Computed values

PBEsol predicts that In4Al2B2Sb3As5 [No. 38] has a volume of 25 Å³/atom.

PBE gives ordered W0.5Mo0.5 [No. 65] a volume of 16 Å³/atom.

PBE predicts that AgCuS [Cmcm] has a volume of 19 Å³/atom. As measured, it has a volume of 18.00 Å³/atom (diffraction).

MACE-MPA-0+D3(BJ) (machine-learned potential) predicts that ordered K0.6Na0.4Cl [No. 71] has a volume of 27 Å³/atom.

rigid-ion Morse (force field) predicts that Fe2TiO5 [No. 63] (remark: not the ground state) has a volume of 11 Å³/atom. Experimentally, it has a volume of 11.32 Å³/atom (diffraction).

PBEsol predicts that Pt2Ni3 [No. 12] has a volume of 12 Å³/atom.

LDA predicts that beta-Ge3N4 has a volume of 12 Å³/atom.

PBEsol predicts that Na4ZnHg3As4 [I-42m] has a volume of 23 Å³/atom.

LDA predicts that zinc-blende GaSb [No. 216] has a volume of 28 Å³/atom.

vdW-DF-C09 predicts that Ga2Te5 [I4/m] has a volume of 31 Å³/atom.

MACE-MPA-0 (machine-learned potential) gives ZrGe [P63/mmc] (remark: doubtful: it relaxed to a cell whose proportions differ from the given one's by over 8%) a volume of 20 Å³/atom.

rev-vdW-DF2 gives TiMoS4 [No. 8] a volume of 18 Å³/atom.

PBE predicts that FeCoPt2 [Pmmm] has a volume of 13 Å³/atom.

MACE-MPA-0 (machine-learned potential) predicts that InAlO3 [No. 194] has a volume of 11 Å³/atom.

LDA predicts that LaYSc2O6 [No. 8] has a volume of 13 Å³/atom.

MACE-MPA-0 (machine-learned potential) gives BaSrBi [Imm2] a volume of 43 Å³/atom.

PBE+D3(BJ) predicts that ordered Hf0.5Zr0.5Se3 [No. 6] has a volume of 23 Å³/atom.

PBEsol predicts that MgZnCd2O4 [No. 36] has a volume of 14 Å³/atom.

PET-MAD-S 1.6 (machine-learned potential) predicts that Zn2Cd2Se2STe [No. 25] has a volume of 26 Å³/atom.

PBEsol predicts that ordered FeTe0.5S1.5 [No. 6] has a volume of 15 Å³/atom.

PET-OMat-S (machine-learned potential) gives TiMoN [No. 109] a volume of 12 Å³/atom.

MACE-MPA-0 (machine-learned potential) gives TiPtSi2 [Pmn21] a volume of 14 Å³/atom.

MACE-MPA-0 (machine-learned potential) gives In4GaP3As2 [No. 160] a volume of 27 Å³/atom.

PET-OMat-S (machine-learned potential) gives Hf3TiSi8 [C222] a volume of 16 Å³/atom.

PBEsol predicts that Hg8SeSTe6 [No. 38] has a volume of 33 Å³/atom.

PET-OMat-S (machine-learned potential) predicts that Zn3Cd2S3Se2 [No. 8] has a volume of 24 Å³/atom.

PBEsol predicts that ZnVF5 [C2/c] has a volume of 12 Å³/atom.

PBE+D3(BJ) gives ordered Ba0.5Sr0.5O10 [No. 89] a volume of 14 Å³/atom.

MACE-MPA-0 (machine-learned potential) gives ordered GaP0.5As0.5 [No. 26] a volume of 22 Å³/atom.

MACE-MPA-0+D3(BJ) (machine-learned potential) gives GeSiN2O [No. 9] a volume of 13 Å³/atom.

EAM (force field) gives Mg2Cu [No. 70] (remark: doubtful: it relaxed to a cell whose proportions differ from the given one's by over 8%) a volume of 20 Å³/atom. In the lab, it shows a volume of 18.22 Å³/atom (diffraction).

PET-OMat-S (machine-learned potential) gives Pt2Si [No. 189] a volume of 15 Å³/atom. Measurements on Pt2Si (I4/mmm) find a volume of 15.49 Å³/atom (diffraction).